First-principles data

r2SCAN predicts that a Hf3TaNb2C6(010) slab (C2/m) (14.4 Å thick film) has a theoretical E_gap of 0.00 eV.

MS1 predicts that Ba2NH (P-3m1) has a theoretical E_gap of 1.85 eV.

HSE06 predicts that ordered Mg0.125Zn0.5Cd0.375S0.25Se0.25Te0.5 (P1) has a theoretical E_gap of 2.09 eV.

PBEsol+DMFT gives Pd5Cu4 (I4/mmm) a theoretical E_gap of 0.00 eV.

PBEsol gives a (10-10) film of La3Pd6Zn2Al (thickness ≈ 10 Å, indices referred to the ordered cell, Y substituted for the outermost La) a theoretical E_gap of 0.00 eV.

HSE06 predicts that an Au3Ge2(010) slab (P-1) (15.8 Å thick film) has a theoretical E_gap of 0.00 eV.

OFR2 predicts that a PbSn2S2Se(100) slab (Cmc21) (11.3 Å thick film) has a theoretical E_gap of 0.90 eV.

HSEsol predicts that Ba2La2SbAs (Cmcm) has a theoretical E_gap of 0.00 eV.

MS0 predicts that Ir5RhAl6 (Cmmm) has a theoretical E_gap of 0.00 eV.

r2SCAN+SOC gives a Sr2PdAl(11-20) slab (R3m) (17.4 Å thick film) a theoretical E_gap of 0.00 eV.

HSEsol predicts that a FeCoPt(110) slab (I4mm) (7.6 Å thick film) has a theoretical E_gap of 0.00 eV.

BEEF-vdW gives La6Ru6Zn2Cd (Immm) a theoretical E_gap of 0.00 eV.

HSE06 predicts that a MnCo3Ga2(010) slab (Cmmm) (5.9 Å thick film) has a theoretical E_gap of 0.00 eV.

r2SCAN+rVV10 gives NiSi (C2/m) a theoretical E_gap of 0.00 eV. In the lab, NiSi (Pnma) shows a band gap of 0 eV (metallic, no gap).

HSE06 predicts that the (010) surface of Sr2CeIrO6 (P21/c) (11.7 Å film) (remark: doubtful) has a theoretical E_gap of 1.00 eV. When bulk Sr2CeIrO6 (P21/c) is measured, the band gap is 0.3 eV (activation fit to high-temperature resistivity).

HSE06 gives a (110) film of Y3Zn2Ga (≈8 Å thick, Ga → Sn substitution at the outermost Ga sites) a theoretical E_gap of 0.00 eV.

HSEsol predicts that Ni7RhPd2 (C2) has a theoretical E_gap of 0.00 eV.

r2SCAN+rVV10 gives a Sc2FePt(110) slab (P4/mmm) (6.7 Å thick film) a theoretical E_gap of 0.00 eV.

HSE03 gives a Cs2PbSn2Te4(010) slab (C2/m) (8.8 Å thick film) a theoretical E_gap of 1.32 eV.

HISS gives HfVSe3Te (Cm) a theoretical E_gap of 0.00 eV.

MS0 gives HfSeTe (C2/m) a theoretical E_gap of 0.00 eV.

HSE06 predicts that an YScSb(100) slab (P4/nmm) (6.4 Å thick film) has a theoretical E_gap of 0.00 eV.

PBEsol gives a C40 TaGe2(0001) slab (9.0 Å thick film) a theoretical E_gap of 0.00 eV. When bulk TaGe2 (C40, P6222) is measured, the band gap is 0 eV (a metal, no gap).

HSE06 predicts that a BaCuAs(110) slab (I41md) (4.7 Å thick film) has a theoretical E_gap of 0.69 eV.